First-principles data

crystal  symmetry  theory  Eg (HSE06) [eV]  expt.
BeEuCaO3  C2/m  HSE06  2.28  -
VFe3O6  Pc  HSE06  2.29  -
manganese oxyhydroxide  P21  HSE06  1.55  -
ferric oxide  C2  HSE06  2.79  Fe2O3 (hematite, R-3c): band gap 2.2 eV
MnSb2O6  P42/mnm  HSE06  0.97  MnSb2O6 (P321): band gap 1.78 eV (nanostructure, photoacoustic spectroscopy)
rock-salt cobalt monohydride  -  HSE06  1.17  -
TcFe2MnO6  R3  HSE06  2.04  -
RuCsO3  P-6m2  HSE06  2.52  -
OsRb2O4  P-62m  HSE06  2.48  -
NaMnF4  P21/c  HSE06  3.86  -
Cr2AgTe3I  Ima2  HSE06  0.35  -
double perovskite IrCoSr2O6  C2/m  HSE06  1.29  -
Ag5Li2F12  Pnnn  HSE06  2.17  -
CrMn3O6  Ia-3  HSE06  2.07  -
LiFeO2  Pna21  HSE06  4.64  -
Cd2MnSr2As2O2  I4/mmm  HSE06  1.54  -